According to r2SCAN, δ-tungsten monocarbide (+4.5% shear, axes [0001] and [11-20]) (remark: without LO-TO splitting) has a top optical phonon of 657 cm-1.

According to r2SCAN, SrO (strontium monoxide) [P42/mnm] (remark: without LO-TO splitting) has a top optical phonon of 439 cm-1. Experimentally, SrO (Fm-3m) has a highest zone-centre phonon of 227 cm⁻¹ (infrared dielectric response).